Ba3Pd2Bi2S (barium palladium bismuth sulfide) [#194] was studied in PBEsol, where its volume equals 31.0 A^3/atom.

ThCu2P2 (thorium copper phosphide) [#164] was studied in r2SCAN, where its best-axis power factor S²σ at optimal electron doping at 600 K for a relaxation time of 10 fs equals 55.9 μW/(cm K²), its p-type PF_max (best axis, 600 K, τ = 10 fs) equals 57.4 μW/(cm K²), its conductivity mass for n-type doping of 10²¹ cm⁻³ at 600 K equals 0.46 m₀, its conductivity effective mass m*c at 600 K for a hole concentration of 10²¹ cm⁻³ equals 0.66 m₀ and its two-signed thermopower at 600 K equals 57 uV/K.

Within r2SCAN, PtThTe (platinum thorium telluride) [#129] is found to have a D_calc of 11.57 g/cm^3, a decomposition energy ΔEd (compound minus competing phases) of 32 meV per atom, an E_coh of 5.97 eV atom⁻¹ and a total density of states (TDOS) at EF of 0.29 per eV per atom.

Within HSE06, lithium tungstate [#62] is found to have a calculated energy band gap of 6.49 eV. As measured, Li2WO4 (R-3) has an optical gap of 4.1 eV (direct allowed Tauc fit, UV-Vis Kubelka-Munk Tauc plot).

Within a learned potential, quasi-harmonic to first order, on a structure that the potential relaxed and DFT didn't, Zr5Rh3N (zirconium rhodium nitride) [#193] is found to have an average linear thermal expansion coefficient at 300 K (machine-learning potential) of 9.0 ppm/K, an average coefficient of linear thermal expansion between 300 and 1000 K from a machine-learned interatomic potential of 9.4 ppm/K, a Grüneisen γ (300 K, ML potential) of 2.04, an αV KT (300 K, ML potential) of 4.64 MPa/K, an αa(300 K) from a machine-learned interatomic potential of 5.0 ppm/K and a linear thermal expansion coefficient along the b axis at 300 K from a machine-learned potential of 5.0 ppm/K.

Within HSE06, Ca3(BO3)As [#167] is found to have a calculated minimum direct energy gap of 2.96 eV.

Within HSE06, Cs3Li2SnAs3 (cesium lithium tin arsenide) [#189] is found to have a calculated minimum direct energy gap of 1.61 eV and a calculated band gap with SOC of 1.44 eV.

Na3Th(PO4)(P2O7) [P-1] was studied in r2SCAN, where its magnetization M equals 0.00 μ_B/atom.

Ra2ZnN2 (radium zinc nitride) [#139] was studied in HSE06 with spin-orbit coupling where it matters, where its electron effective mass m* equals 0.32 m₀.

NaYAs4O12 [P-31m] (temperature: 300) was studied in Boltzmann equation in PET-MAD, on a structure that the potential relaxed and DFT didn't, where its average phonon thermal conductivity at 300 K from Boltzmann transport with an ML potential equals 8.28 W/m-K, its BTE-calculated κ_latt in the direction of easiest heat flow at 300 K (ML interatomic potential) equals 11.93 W/m-K, its lattice thermal conductivity along the least conductive direction at 300 K (BTE, machine-learned potential) equals 1.00 W/m-K, its MLIP-based Boltzmann-transport lattice thermal conductivity anisotropy (highest/lowest direction) at 300 K equals 11.91, its isotopically pure mean κL at 300 K (MLIP, BTE) equals 8.29 W/m-K and its mode-averaged relative phonon linewidth ⟨Γ/ω⟩ (MLFF + BTE, 300 K) equals 1.3 %.

PbGe3Te4 [R3m] was studied in r2SCAN, where its hole effective mass in the heaviest direction equals 0.41 m₀, its hole density-of-states effective mass equals 1.48 m₀, its energy separation to the next band at the valence band maximum equals 1.06 eV, its smallest energy separation to the next band among states near the valence band maximum equals 0.32 eV and its hole Fermi surface complexity factor equals 10.4.

Within r2SCAN with independent particles and G0W0's gap, at 589 nm, Zr2SnO5 (zirconium tin oxide) [#14] (gap: G0W0, wavelength: 589, thickness: 500) is found to have a refractive index n at 589 nm (below the direct band gap) of 2.35 and a birefringence at 589 nm (if below the direct band gap) of 0.061.

KGeBrCl2 [Pnma] was studied in r2SCAN+rVV10, where its D_calc equals 3.03 g/cm^3, its decomposition energy ΔEd (compound minus competing phases) equals -7 meV per atom and its E_coh equals 3.24 eV atom⁻¹.

Gd2SnS2Br4 [#164] was studied in r2SCAN+rVV10, calibrated, where its ¹¹⁹Sn isomer shift equals 4.27 mm/s.

zinc fluoride [#12] was studied in r2SCAN, where its volume equals 12.0 A^3/atom. Experiment gives ZnF2 (P42/mnm) a volume of 11.56 Å³/atom (293 K, diffraction).

WZ indium phosphide was studied in HSE06, where its calculated minimum direct energy gap equals 1.35 eV. When InP (P63mc) is measured, the band gap is 1.42 eV (nanostructure, 300 K, photoluminescence).

Within r2SCAN, for the best-conducting or the mean polarisation, BaNb5O8 [P4/m] is found to have a photon energy at which the interband ε2 reaches 1 for the best-conducting or the mean polarization of 0.60 eV.

Within r2SCAN+rVV10, beryllium carbonate [#9] is found to have a calculated energy band gap of 6.34 eV.

Within r2SCAN+rVV10, LiBF4 [P63] is found to have a D_calc of 1.75 g/cm^3, a decomposition energy ΔEd (compound minus competing phases) of 38 meV per atom and an E_coh of 5.08 eV atom⁻¹. Measurements on LiBF4 (P3121) find a density of 1.967 g/cm³.

Ba2TiMoO6 (barium titanium molybdenum oxide) [#225] was studied in r2SCAN, where its calculated energy band gap equals 0.00 eV.

Within r2SCAN+rVV10, mercuric chromate [#74] (NM calculation) is found to have a formation enthalpy of -1.32 eV atom⁻¹.

Within r2SCAN+rVV10, LiCaYN2 (lithium calcium yttrium nitride) [#156] is found to have a magnetization M of 0.00 μ_B/atom.

Within phonons at Γ and the response to a field (r2SCAN), SrPb3Ti4O12 [I4mm] (temperature: 300, bands: hse06, carriers: holes, doping: 19) is found to have an AMSET input static dielectric constant ε0 of 40.1 and an effective PO phonon energy ħω_PO of 62 meV.

Within PET-OMat, quasi-harmonic to first order (on a structure that the potential relaxed and DFT didn't), PrOs2B2 (praseodymium osmium boride) [#70] is found to have an average linear thermal expansion coefficient at 300 K (machine-learning potential) of 3.1 ppm/K, an average coefficient of linear thermal expansion between 300 and 1000 K from a machine-learned interatomic potential of 4.0 ppm/K, a Grüneisen γ (300 K, ML potential) of 0.76, an αa(300 K) from a machine-learned interatomic potential of 11.5 ppm/K, a linear thermal expansion coefficient along the b axis at 300 K from a machine-learned potential of 0.4 ppm/K and a linear thermal expansion coefficient αc at 300 K calculated with a machine learning interatomic potential of -2.4 ppm/K.